Calculated properties

1. PdCrSbO6 (P42nm): r²SCAN+U ΔHf -1.51 eV per atom
2. zinc-blende ruthenium nitride: DFT-r2SCAN ΔHf 0.16 eV per atom
3. TiVC (I-42d): DFT-r2SCAN ΔHf -0.63 eV per atom
4. Tc-Ni compound TcNi (P4/mmm): DFT-r2SCAN ΔHf 0.05 eV per atom
5. Ba2ZnO3 (barium zinc oxide) (Pnma): DFT-r2SCAN ΔHf -2.43 eV per atom
6. BaCaZn2Ge2 (P-3m1), no spin: DFT-r2SCAN ΔHf -0.61 eV per atom
7. GaOF (Pnma): optB86b-vdW ΔHf -2.28 eV per atom
8. KBaCoH6 (potassium barium cobalt hydride) (F-43m): DFT-r2SCAN ΔHf -0.47 eV per atom
9. LaAg2Si2 (lanthanum silver silicide) (I4/mmm): DFT-PBEsol ΔHf -0.54 eV per atom
10. Pr2Co3OsSi4 (praseodymium cobalt osmium silicide) (P-4m2): DFT-r2SCAN ΔHf -0.69 eV per atom
11. LiMoO(PO4) (P-1): r²SCAN+U ΔHf -2.39 eV per atom
12. ScIr2Sn2 (Pmmn): DFT-r2SCAN ΔHf -0.65 eV per atom
13. V-Ga compound V2Ga5 (P4/mbm): revTPSS ΔHf -0.32 eV per atom; vs expt.: formation enthalpy -116 kJ/mol (powder, 298 K, direct synthesis calorimetry)
14. iron(III) tantalate (I41md): r²SCAN+U ΔHf -2.57 eV per atom
15. Mn-Rh-Al compound Mn2Rh3Al (Cmmm): DFT-r2SCAN ΔHf -0.70 eV per atom
16. Ti-Nb-Co compound Ti4NbCo5 (P4/mmm): DFT-PBEsol ΔHf -0.35 eV per atom
17. shandite-type Ni3In2S2: DFT-r2SCAN ΔHf -0.49 eV per atom
18. calcium titanate (R-3), NSP calculation: DFT-r2SCAN ΔHf -3.40 eV per atom; vs expt.: CaTiO3 (Pnma): formation enthalpy -1661 kJ/mol (298 K, Kubaschewski's thermochemical tables)
19. Sc2TeSe2 (Fddd): r²SCAN+rVV10 ΔHf -1.78 eV per atom
20. Dy-Fe-Al compound DyFe2Al (P-3m1): DFT-r2SCAN ΔHf -0.19 eV per atom
21. cubic perovskite lead zirconate: DFT-r2SCAN ΔHf -2.65 eV per atom
22. MgBeSe2 (magnesium beryllium selenide) (I-42d): DFT-r2SCAN ΔHf -1.16 eV per atom
23. MgHgTe2 (Pmn21): r²SCAN+rVV10 ΔHf -0.58 eV per atom
24. GaTeCl (Pnnm): optB86b-vdW ΔHf -0.78 eV per atom